Computed values

LDA predicts that NbSi3CGe3 (Pmm2) has a calculated energy band gap of 0.00 eV. MACE-MPA-0 (machine-learned potential) predicts that BaPtN (P42/mmc) has an enthalpy of formation of -0.57 eV atom⁻¹. PBEsol gives Pd4AuIn (C2/m) (P = 12 GPa) an average volume per atom of 14.8 Å^3/atom. r2SCAN predicts that Ga4Sn2TeS (I-4) has an a of 6.014 Å, a lattice constant c of 12.12 Å, a mass density of 5.121 g cm⁻³ and a mean nearest-neighbour distance of 2.548 Å. PBEsol gives K2Mg2PSb (P4mm) an enthalpy of formation of -0.60 eV atom⁻¹. PBEsol predicts that CdZnGe2Bi4 (I-4) (-3% biaxial strain in the (001) plane) has a DOS within ~0.2 eV of EF of 0.136 states/eV per atom, a total energy per atom referenced to zero strain of 8.776 meV atom⁻¹ and a half-trace of the in-plane stress tensor (compression negative) of -1.458 GPa. rev-vdW-DF2 gives SrWO4 (P2/c) a calculated min. direct gap of 3.548 eV. MACE-MPA-0+D3(BJ) (machine-learned potential) predicts that Cd2Mg5O7 (R3m) has a Hill-averaged shear modulus GH of 34.44 GPa, a Young's modulus E in the Hill approximation of 93.19 GPa, an elastic constant C11 of 162.9 GPa, an elastic constant C12 of 73.63 GPa, an elastic constant C13 of 68.35 GPa and an elastic constant C33 of 209.0 GPa. r2SCAN gives In4AlPAs4 (Imm2) (+3% [100] uniaxial strain) an average volume per atom of 27.1 Å^3/atom. MACE-MPA-0 (machine-learned potential) gives Cd4ZnSSe4 (R3m) an incompressibility of 44 GPa. PBEsol gives CaLaFe2C2 (Imma) an incompressibility of 67 GPa. BEEF-vdW gives Mg2LaZnP3 (P63/mmc) an enthalpy of formation of -0.87 eV atom⁻¹. HSE06 gives CrW3Sb8 (P422) (remark: not the ground state) a magnetization M of 0.44 μB per atom. r2SCAN predicts that Hf2CuNi (Amm2) has an average volume per atom of 16.5 Å^3/atom. SevenNet-0 (machine-learned potential) gives BaRh3Ge2 (P6/mmm) (remark: without LO-TO splitting) an ω_max(Γ) of 208 cm-1. CHGNet 0.3.0 (machine-learned potential) gives Ta2Li (P21/m) (remark: doubtful: it relaxed to a cell whose proportions differ from the given one's by over 8%; without LO-TO splitting) an ω_max(Γ) of 364 cm-1. rVV10 predicts that I (P2/c) (+2% biaxial strain in the (001) plane) has an average volume per atom of 42.9 Å^3/atom. In the lab, unstrained I (Cmce) shows a volume of 41.15 Å³/atom (100 K, diffraction). LMBJ gives Al4AsBi3 (Pmm2) (in the unit cell of Al4AsSb3) a calculated min. direct gap of 0.734 eV. vdW-DF-C09 gives hcp In (P63/mmc) (remark: without LO-TO splitting) an ω_max(Γ) of 120 cm-1. LDA predicts that K6O2Te (P-31m) has a calculated min. direct gap of 0.986 eV. HISS predicts that SrAgO2 (P4/mmm) has an average volume per atom of 14.6 Å^3/atom. PBEsol predicts that Ga2Al2TeSe5 (P1) has an effective mass of electrons of 0.22 m_e. DD-RSH-CAM predicts that RbAuSeO2 (C2/c) has a calculated energy band gap of 3.40 eV. PBEsol predicts that Cs5CuSbAs (R3m) has an average volume per atom of 39.7 Å^3/atom. r2SCAN predicts that HgSnCl6 (R-3) has a wavenumber of the lowest-lying optical phonon at the Brillouin zone centre (negative if imaginary) of 44.42 cm-1, an average ε∞ of 4.179 and a long-wavelength index of refraction (isotropic average) of 2.044. PBEsol predicts that TeSeO6 (R-3) (+1.2% [0001] uniaxial strain) has a wavenumber of the lowest-lying optical phonon at the Brillouin zone centre (negative if imaginary) of 204.4 cm-1. HSE06 gives In3CuCl4 (I-42m) a calculated energy band gap of 2.60 eV. PET-OMat-S (machine-learned potential) predicts that CaLaNi2As2 (P-3m1) has a wavenumber of the lowest-lying optical phonon at the Brillouin zone centre (negative if imaginary) of 81.05 cm-1. PET-OMat-S (machine-learned potential) gives Nb3Pd2 (I4/mmm) ((001) in-plane biaxial strain of +1.5%) an average volume per atom of 17.2 Å^3/atom. HSE06+D3(BJ) gives 1T-Gd2CCl2 (P-3m1) a magnetization M of 2.80 μB per atom. rVV10+SOC predicts that MgTlAsCl6 (P312) (in the unit cell of MgTlSbCl6) (remark: doubtful: it relaxed to a cell whose proportions differ from the given one's by over 8%) has a calculated min. direct gap of 3.023 eV. PBEsol predicts that Ti6PtPd (Pm-3) has a wavenumber of the lowest-lying optical phonon at the Brillouin zone centre (negative if imaginary) of 125.6 cm-1, an electron-phonon coupling constant λ of 0.716 and an electron mean free path at 300 K of 1.756 nm.